Computed values

monoclinic Ag1 Ga10 La2 [No. 12] was studied in PET-OMAD-S (machine-learned potential), where its volume equals 20.0 Å³ per atom.
Mg2SiGePAs3 [P1] was studied in r2SCAN meta-GGA, where its volume equals 23.3 Å³ per atom.
Within HSE06 hybrid DFT, orthorhombic Br1 F1 O1 Sn2 [No. 67] is found to have a volume of 20.6 Å³ per atom.
tetragonal Ga3 Mg1 Pt1 [No. 107] was studied in DFT (PBEsol), where its volume equals 17.5 Å³ per atom.
Within r²SCAN+SOC, tetragonal Al1 Ru2 Sc3 [No. 123] is found to have a volume of 17.4 Å³ per atom.
Within r2SCAN meta-GGA, rhombohedral Hf6 Nb6 Si3 Sn1 [No. 148] is found to have a volume of 18.5 Å³ per atom.
TiNb2Ge [Cmcm] was studied in r2SCAN meta-GGA, where its volume equals 16.7 Å³ per atom.
Within rev-vdW-DF2, rhombohedral Br4 H4 O3 S1 Zr4 [No. 160] is found to have a volume of 16.3 Å³ per atom.
monoclinic Nb1 Pt2 Si6 W2 [No. 8] was studied in r2SCAN meta-GGA, where its volume equals 14.5 Å³ per atom.
orthorhombic Pd4 Sc3 Ti1 [No. 69] was studied in PET-OMat-S (machine-learned potential), where its volume equals 17.7 Å³ per atom.
orthorhombic Cd1 Te1 [No. 62] was studied in HSE06 hybrid DFT, where its volume equals 36.4 Å³ per atom. As measured, Cd1 Te1 (F-43m) has a volume of 34.01 Å³/atom (diffraction).
orthorhombic Ge2 Hf1 Ti3 [No. 42] was studied in HSE06 hybrid DFT, where its volume equals 16.9 Å³ per atom.
monoclinic Al2 In1 P3 [No. 12] was studied in GFN1-xTB (tight binding), where its volume equals 23.8 Å³ per atom.
Within PET-OMAD-S+D3(BJ) (machine-learned potential), Cs2NbSeCl5 [I4mm] is found to have a volume of 27.6 Å³ per atom.
Within r2SCAN meta-GGA, Ta2Al3 [Fdd2] is found to have a volume of 16.0 Å³ per atom.
monoclinic As3 Na2 Pb4 Rb2 Sb1 [No. 8] was studied in r2SCAN meta-GGA, where its volume equals 33.2 Å³ per atom.